Computed values

chromium oxide hydroxide (No. 198) / PBE+U / largest local moment 2.54 Bohr magnetons / μ_0M_s 1.13 T / energy change from FM to the most stable non-FM ordering 16 meV per magnetic atom
Co3O(PO4)2(OH) (No. 1) / r2SCAN+U / largest local moment 3.03 Bohr magnetons / μ_0M_s 0.00 T / energy change from FM to the most stable non-FM ordering -68 meV per magnetic atom
FeCN2 (P63/mmc) / PBE / largest local moment 3.13 Bohr magnetons / μ_0M_s 0.00 T / spin polarization ratio at the Fermi energy (absolute value) 0.0 % / energy change from FM to the most stable non-FM ordering -177 meV per magnetic atom
Li4CoCr3O8 (No. 10) / r2SCAN+U / largest local moment 2.40 Bohr magnetons / μ_0M_s 0.00 T / energy change from FM to the most stable non-FM ordering -50 meV per magnetic atom
Li2RuF6 (No. 136) / r2SCAN+rVV10 / largest local moment 1.16 Bohr magnetons / μ_0M_s 0.00 T / energy change from FM to the most stable non-FM ordering -1 meV per magnetic atom
KCu2H3O2(SO4)2 (No. 12) / r2SCAN / largest local moment 0.71 Bohr magnetons / μ_0M_s 0.00 T / energy change from FM to the most stable non-FM ordering -2 meV per magnetic atom
FrFeSn2O6 (No. 2) / r2SCAN / largest local moment 3.88 Bohr magnetons / μ_0M_s 0.00 T / energy change from FM to the most stable non-FM ordering -11 meV per magnetic atom
quaternary Heusler MnCoNiSn / r2SCAN / largest local moment 3.79 Bohr magnetons / μ_0M_s 1.26 T / spin polarization ratio at the Fermi energy (absolute value) 40 % / energy change from FM to the most stable non-FM ordering 103 meV per magnetic atom; vs expt.: saturation moment per atom = 1.2 μB (5 K, magnetisation isotherm to 50 kOe)
RbEuCu2Se4 (No. 99) / r2SCAN (remark: the magnetic order is undecided) / largest local moment 6.71 Bohr magnetons / μ_0M_s 0.42 T / spin polarization ratio at the Fermi energy (absolute value) 77 % / energy change from FM to the most stable non-FM ordering 0.0 meV per magnetic atom
ZnMn2O4 (I41/a) / r2SCAN+U / largest local moment 3.33 Bohr magnetons / μ_0M_s 0.00 T / energy change from FM to the most stable non-FM ordering -16 meV per magnetic atom
TiFeCoSn (P4/nmm) / r2SCAN / largest local moment 1.95 Bohr magnetons / μ_0M_s 0.03 T / spin polarization ratio at the Fermi energy (absolute value) 23 % / energy change from FM to the most stable non-FM ordering -63 meV per magnetic atom
ZrVCrGa (No. 216) / r2SCAN+rVV10 / largest local moment 3.28 Bohr magnetons / μ_0M_s 0.00 T / energy change from FM to the most stable non-FM ordering -684 meV per magnetic atom